DFT results

Measurements on PtSb2 (Pa-3) find a C11 of 260 GPa (pyrite, single crystal, 298 K, ultrasonic pulse-echo) and a C12 of 68 GPa (pyrite, single crystal, 298 K, ultrasonic pulse-echo). According to DFT-PBEsol, pyrite-type platinum diantimonide in Pa-3 has an isotropic shear modulus of 63.1 GPa, an isotropic Young's modulus of 161 GPa, an isotropic Poisson's ratio of 0.278, an elastic constant C11 of 238 GPa, an elastic constant C12 of 62.0 GPa and an elastic constant C13 of 62.0 GPa.

According to OFR2, skutterudite rhodium triarsenide has an isotropic shear modulus of 81.7 GPa, an isotropic Young's modulus of 204 GPa, an isotropic Poisson's ratio of 0.249, an elastic constant C11 of 255 GPa, an elastic constant C12 of 76.2 GPa and an elastic constant C13 of 76.2 GPa.

Experimentally, Sb (R-3m) has a shear modulus of 20.4 GPa, a Young's modulus of 77.9 GPa (298 K), a Poisson's ratio of 0.33 (293 K), a C11 of 101.3 GPa (single crystal, 295 K), a C12 of 34.5 GPa (single crystal, 295 K) and a C13 of 27.6 GPa (α-As type). According to MS2, rhombohedral antimony in R-3m has an isotropic shear modulus of 33.4 GPa, an isotropic Young's modulus of 81.4 GPa, an isotropic Poisson's ratio of 0.220, an elastic constant C11 of 108 GPa, an elastic constant C12 of 26.2 GPa and an elastic constant C13 of 29.6 GPa.

According to r²SCAN0, NaVSi<sub>2</sub>O<sub>6</sub> pyroxene has an isotropic shear modulus of 80.4 GPa, an isotropic Young's modulus of 201 GPa, an isotropic Poisson's ratio of 0.250, an elastic constant C11 of 240 GPa, an elastic constant C12 of 99.5 GPa and an elastic constant C13 of 57.8 GPa.

As measured, CdF2 (Fm-3m) has a shear modulus of 33.01 GPa (fluorite, 295 K, Hill average of single-crystal constants, ultrasonic pulse), a Poisson's ratio of 0.36 (fluorite, 295 K, Hill average of single-crystal constants, ultrasonic pulse), a C11 of 182.7 GPa (fluorite, single crystal, 300 K, ultrasonic) and a C12 of 66.74 GPa. According to DFT (LDA), fluorite CdF2 in Fm-3m has an isotropic shear modulus of 35.8 GPa, an isotropic Young's modulus of 98.2 GPa, an isotropic Poisson's ratio of 0.371, an elastic constant C11 of 205 GPa, an elastic constant C12 of 87.9 GPa and an elastic constant C13 of 87.9 GPa.

As measured, PbF2 (Fm-3m) has a shear modulus of 22.97 GPa (fluorite, 300 K, Hill average of single-crystal elastic constants, ultrasonic pulse), a Young's modulus of 60.6 GPa (β), a Poisson's ratio of 0.33 (β), a C11 of 88.8 GPa (cubic, single crystal, 300 K) and a C12 of 47.2 GPa (fluorite, single crystal). At the r²SCAN+D3 level, beta-lead fluoride shows an isotropic shear modulus of 24.8 GPa, an isotropic Young's modulus of 67.3 GPa, an isotropic Poisson's ratio of 0.358, an elastic constant C11 of 115 GPa, an elastic constant C12 of 61.2 GPa and an elastic constant C13 of 61.2 GPa.

In experiments on Zr2Ni (I4/mcm), the C11 is 159 GPa (CuAl2 (C16) type), the C12 is 128.2 GPa (single crystal, 293 K) and the C13 is 85 GPa (CuAl2 (C16) type). In experiments on Zr2Ni (I4/mcm), the Young's modulus is 76.82 GPa (polycrystal, film, nanoindentation). At the BLYP level, C16 Zr<sub>2</sub>Ni shows an isotropic shear modulus of 12.9 GPa, an isotropic Young's modulus of 37.3 GPa, an isotropic Poisson's ratio of 0.444, an elastic constant C11 of 147 GPa, an elastic constant C12 of 117 GPa and an elastic constant C13 of 85.7 GPa.

Experimentally, LiAlSi2O6 (C2/c) has a shear modulus of 72 GPa (spodumene, single crystal, 298 K, isotropic aggregate value) and a Poisson's ratio of 0.26 (spodumene, isotropic Voigt-Reuss-Hill average from single-crystal elastic constants). Experimentally, LiAlSi2O6 (keatite type, P41212) has a Young's modulus of 118 GPa (ceramic). According to optB86b-vdW, LiAlSi<sub>2</sub>O<sub>6</sub> in C2/c has an isotropic shear modulus of 79.6 GPa, an isotropic Young's modulus of 201 GPa, an isotropic Poisson's ratio of 0.260, an elastic constant C11 of 216 GPa, an elastic constant C12 of 91.7 GPa and an elastic constant C13 of 101 GPa.

Measurements on LiYF4 (I41/a) find a shear modulus of 32 GPa, a Young's modulus of 75 GPa, a Poisson's ratio of 0.33 (laser rod material), a C11 of 121 GPa (ultrasonic), a C12 of 60.9 GPa (ultrasonic) and a C13 of 52.6 GPa (single crystal). According to PBE+D3, YLF (YLF) has an isotropic shear modulus of 32.9 GPa, an isotropic Young's modulus of 87.1 GPa, an isotropic Poisson's ratio of 0.325, an elastic constant C11 of 122 GPa, an elastic constant C12 of 53.7 GPa and an elastic constant C13 of 60.6 GPa.

As measured, LaRu4Sb12 (Im-3) has a C11 of 167.6 GPa (single crystal, 77 K, ultrasound). According to AM05, skutterudite LaRu<sub>4</sub>Sb<sub>12</sub> has an isotropic shear modulus of 53.9 GPa, an isotropic Young's modulus of 138 GPa, an isotropic Poisson's ratio of 0.283, an elastic constant C11 of 210 GPa, an elastic constant C12 of 53.9 GPa and an elastic constant C13 of 53.9 GPa.

Experiment gives Ni (Fm-3m) a shear modulus of 76 GPa (fcc), a Young's modulus of 200 GPa (fcc, 298 K), a Poisson's ratio of 0.3 (fcc, 298 K), a C11 of 247 GPa (fcc) and a C12 of 147.3 GPa (cubic, single crystal, 298 K). According to BEEF-vdW, nickel has an isotropic shear modulus of 89.2 GPa, an isotropic Young's modulus of 230 GPa, an isotropic Poisson's ratio of 0.289, an elastic constant C11 of 256 GPa, an elastic constant C12 of 144 GPa and an elastic constant C13 of 144 GPa.

According to revTPSS, filled skutterudite PrFe<sub>4</sub>P<sub>12</sub> has an isotropic shear modulus of 125 GPa, an isotropic Young's modulus of 300 GPa, an isotropic Poisson's ratio of 0.201, an elastic constant C11 of 350 GPa, an elastic constant C12 of 75.9 GPa and an elastic constant C13 of 75.9 GPa.

Experiment gives MgFe2O4 (alloy, Fd-3m) a shear modulus of 80.1 GPa (ultrasonics at 300 MPa). At the revPBE+D3 level, magnesium ferrite in Imma (remark: D3 may have made this false) shows an isotropic shear modulus of 70.6 GPa, an isotropic Young's modulus of 185 GPa and an isotropic Poisson's ratio of 0.308.

At the revPBE+D3 level, perovskite YTiO3 in Pnma shows an isotropic shear modulus of 81.7 GPa, an isotropic Young's modulus of 214 GPa, an isotropic Poisson's ratio of 0.311, an elastic constant C11 of 320 GPa, an elastic constant C12 of 142 GPa and an elastic constant C13 of 158 GPa.

When Ni2Si (Pnma) is measured, the Young's modulus is 160.88 GPa. According to r²SCANh, orthorhombic dinickel silicide has an isotropic shear modulus of 67.8 GPa, an isotropic Young's modulus of 183 GPa, an isotropic Poisson's ratio of 0.352, an elastic constant C11 of 192 GPa, an elastic constant C12 of 193 GPa and an elastic constant C13 of 164 GPa.

In the lab, Cr2GeC (P63/mmc) shows a shear modulus of 80 GPa (ultrasound), a Young's modulus of 245 GPa and a Poisson's ratio of 0.29 (211 MAX phase). According to DFT-PBEsol, chromium germanium carbide MAX phase in P6<sub>3</sub>/mmc has an isotropic shear modulus of 91.3 GPa, an isotropic Young's modulus of 239 GPa, an isotropic Poisson's ratio of 0.308, an elastic constant C11 of 311 GPa, an elastic constant C12 of 141 GPa and an elastic constant C13 of 151 GPa.